Simulation summary

Q: What does r2SCAN and r2SCAN+rVV10 give for chalcopyrite LiGaTe2 (I-42d)?
A: The n_o is 2.547 and the refractive index for polarisation parallel to the c-axis is 2.648.

Task: estimate the r2SCAN meta-GGA result for CuCd2GaTe4 (I-42m).
Answer: n_o 3.086 and refractive index for polarisation parallel to the c-axis 3.054

Task: estimate the r2SCAN and r2SCAN+rVV10 result for BiAsN (Cm).
Answer: index of refraction (polarization at polar angle 1° from z, azimuth 0° from x) 2.061, index of refraction for b-polarized light 3.596 and refractive index for light polarized along the a axis 3.604

Q: What does r2SCAN and r2SCAN+rVV10 give for BaCaMgSbAs (Cmc21)?
A: The refractive index for light polarized along the a axis is 2.938, the index of refraction for b-polarized light is 2.944 and the refractive index for polarisation parallel to the c-axis is 2.874.

Task: estimate the r2SCAN and r2SCAN+rVV10 result for SrLaPSe (R3m).
Answer: n_o 2.769 and refractive index for polarisation parallel to the c-axis 2.596

Task: estimate the r2SCAN and r2SCAN+rVV10 result for CuAlSnSe4 (I-4).
Answer: n_o 2.842 and refractive index for polarisation parallel to the c-axis 2.928

Task: estimate the r2SCAN meta-GGA result for NSe2 (P1).
Answer: index of refraction (polarization at polar angle 3° from z, azimuth 171° from x) 1.745, index of refraction (polarization at polar angle 87° from z, azimuth −2° from x) 2.140 and index of refraction (polarization at polar angle 90° from z, azimuth −92° from x) 2.812

Q: What does r2SCAN meta-GGA give for 10H-SiC (P3m1)?
A: The n_o is 2.557 and the refractive index for polarisation parallel to the c-axis is 2.600.
Experimentally, SiC (P63mc) has a refractive index of 2.7029 (at 601.6 nm, along c, 300 K, Cauchy fit to Powell's minimum-deviation data). Experimentally, SiC (α, P63mc) has a refractive index of 2.654 (in the basal plane, 298 K).

Q: What does r2SCAN meta-GGA give for BaPtTeO6 (P312)?
A: The n_o is 2.112 and the refractive index for polarisation parallel to the c-axis is 1.775.

Q: What does r2SCAN meta-GGA give for SrCaLaSbO6 (Pc)?
A: The index of refraction (polarization at polar angle 13° from z, azimuth 0° from x) is 1.938, the index of refraction for b-polarized light is 1.955 and the index of refraction (polarization at polar angle 77° from z, azimuth 180° from x) is 1.964.

Q: What does r2SCAN meta-GGA give for SrGeSe2 (Pmc21)?
A: The refractive index for light polarized along the a axis is 3.566, the index of refraction for b-polarized light is 2.950 and the refractive index for polarisation parallel to the c-axis is 2.744.

Q: What does r2SCAN meta-GGA give for SiTe2 (I-42d)?
A: The n_o is 2.861 and the refractive index for polarisation parallel to the c-axis is 2.837.

Q: What does r2SCAN and r2SCAN+rVV10 give for AlPSe2S2 (P222)?
A: The refractive index for light polarized along the a axis is 2.067, the index of refraction for b-polarized light is 2.132 and the refractive index for polarisation parallel to the c-axis is 2.005.

Task: estimate the r2SCAN meta-GGA result for Bi6TiV2O16 (C2).
Answer: index of refraction (polarization at polar angle 79° from z, azimuth 180° from x) 2.309, index of refraction for b-polarized light 2.309 and index of refraction (polarization at polar angle 11° from z, azimuth 0° from x) 2.379

Q: What does r2SCAN meta-GGA give for AgGaTeSe (Cc)?
A: The index of refraction (polarization at polar angle 61° from z, azimuth 180° from x) is 2.970, the index of refraction for b-polarized light is 2.980 and the index of refraction (polarization at polar angle 29° from z, azimuth 0° from x) is 3.000.

Task: estimate the r2SCAN meta-GGA result for MgInAlF6 (P312).
Answer: n_o 1.526 and refractive index for polarisation parallel to the c-axis 1.527

Task: estimate the r2SCAN meta-GGA result for BaSr2In2O6 (I4mm).
Answer: n_o 2.031 and refractive index for polarisation parallel to the c-axis 1.962

Task: estimate the r2SCAN and r2SCAN+rVV10 result for BiInSn2S5 (Cmc21).
Answer: refractive index for light polarized along the a axis 3.470, index of refraction for b-polarized light 3.114 and refractive index for polarisation parallel to the c-axis 3.296

Q: What does r2SCAN meta-GGA give for HfP2S6 (Fdd2)?
A: The refractive index for light polarized along the a axis is 1.998, the index of refraction for b-polarized light is 2.167 and the refractive index for polarisation parallel to the c-axis is 2.380.

Task: estimate the r2SCAN meta-GGA result for Ca10V6O25 (P-6).
Answer: n_o 1.839 and refractive index for polarisation parallel to the c-axis 1.824

Q: What does r2SCAN meta-GGA give for YScV2O8 (I-4m2)?
A: The n_o is 2.007 and the refractive index for polarisation parallel to the c-axis is 2.209.

Q: What does r2SCAN meta-GGA give for Na2S4O6·2H2O (C2)?
A: The index of refraction (polarization at polar angle 34° from z, azimuth 0° from x) is 1.542, the index of refraction for b-polarized light is 1.553 and the index of refraction (polarization at polar angle 56° from z, azimuth 180° from x) is 1.679.

Task: estimate the r2SCAN meta-GGA result for ordered Ge0.1875Si0.8125 (P1).
Answer: index of refraction (polarization at polar angle 77° from z, azimuth 165° from x) 3.494, index of refraction (polarization at polar angle 39° from z, azimuth 58° from x) 3.494 and index of refraction (polarization at polar angle 54° from z, azimuth −96° from x) 3.495

Q: What does r2SCAN meta-GGA give for CsZnPO4 (Pna21)?
A: The refractive index for light polarized along the a axis is 1.605, the index of refraction for b-polarized light is 1.609 and the refractive index for polarisation parallel to the c-axis is 1.619.